formula & space group & system & functional & remark & result & lab value \\
\hline
InGa$_2$Sb$_3$ & Cmc2$_1$ & - & GGA-PBEsol & - & VRH shear modulus G 26.12 GPa; aggregate Young's modulus Y (VRH) 66.31 GPa; ω$_{max}$(Γ) of the simulation cell 215.4 cm-1; ν (Hill average) 0.269; H$_V$ (empirical estimate) 3.944 GPa; polycrystalline longitudinal sound velocity 3.833 km/s & - \\
Na2CdThTe4 & P2/m & - & GGA-PBEsol & doubtful & ⟨ε$_∞$⟩ 8.672; long-wavelength index of refraction (isotropic average) 2.945 & - \\
GaAl$_3$P$_2$Sb$_2$ & P$\bar{4}$m2 & uniaxial strain ε = +1% along [001] & GGA-PBEsol & - & softest optical mode frequency at q = 0 (negative if unstable) 50.06 cm-1 & - \\
β-FeB & Pnma & - & PET-OMat-S (machine-learned potential) & - & volume per atom 8.0 Å^3/atom & volume 8.23 Å³/atom (300 K, diffraction) \\